formula  space group  system  experiment  functional  remark  mean atomic volume [Å^3/atom]
Au₆TaMg  P4/mmm  -  -  rev-vdW-DF2  -  17.6
Pb₃Ru₄Mn  I4/mmm  (001) biaxial strain, ε = +0.8%  -  MACE-MPA-0 (machine-learned potential)  -  17.4
Al₂SSe₂  Cc  under uniaxial strain of -0.5% in the [001] direction  -  PBEsol  -  23.6
Al₇N₃As₃Sb  Imm2  -  -  PET-OMAD-S (machine-learned potential)  -  17.0
Li₂Au₂La  I4/mmm  (001) biaxial strain, ε = +1.6%  -  CHGNet 0.3.0 (machine-learned potential)  doubtful: it relaxed to a cell whose proportions differ from the given one's by over 8%  21.3
CoPtNi2Si4  Pm  -2% uniaxial strain along [100]  -  PET-OMat-S (machine-learned potential)  -  12.8
Nb2Ru5Ni  Pmmm  -  -  PBEsol  -  13.9
In₃NiAg₄  P2/m  (100) biaxial strain, ε = +1%  -  r2SCAN  -  18.7
AlHf₇C₂N₂  Pmm2  at 12 GPa  -  PET-OMat-S (machine-learned potential)  -  14.5
C₆H₆In₂F₂O₄  P1̄  -  -  r2SCAN+D3(BJ)  -  10.7
RhBa₃C₃N₃  P6₃/m  -  -  PBEsol  -  20.9
C40 TiSi₂  P6₂22  under uniaxial strain of +0.5% in the [11̄00] direction  unstrained TiSi2 (Fddd): volume 14.14 Å³/atom (diffraction)  PBEsol  -  13.9
Ni2CuSn  Fm-3m  -  volume 13.05 Å³/atom (diffraction)  SevenNet-l3i5 (machine-learned potential)  -  13.3
ordered YAs₀.₇₅P₀.₂₅  Pm3̄m  -  -  r2SCAN  -  24.2
AlIr₄Nb  F4̄3m  -  -  MS-PBEl  -  15.6
BaSb₃  P2₁/c  (001) biaxial strain, ε = -2.4%  -  HSE06  -  35.8
Hf₂SiGeO₈  I4̄m2  -  -  r2SCAN  -  11.1
Ni₂Pt₂GeSi₃  Pm  -  -  PBEsol  -  13.6
PbGe₄SiN₈  I4̄  -  -  PBEsol  -  12.0
Na2MnTeO6  R3  spins alternating (10-11) planes  -  r2SCAN  -  11.9
VNbN₂  Pmm2  under uniaxial strain of +0.5% in the [010] direction  -  PBEsol  -  9.6
ordered Ge₀.₂Si₀.₈C  Cm  -  -  r2SCAN  -  10.6
CoIrNi₆  P4/mmm  -  -  r2SCAN  -  11.2
AlGa₂P₃  Cm  Cm-type order, 39% pairs of dissimilar atoms  -  PBEsol  -  20.2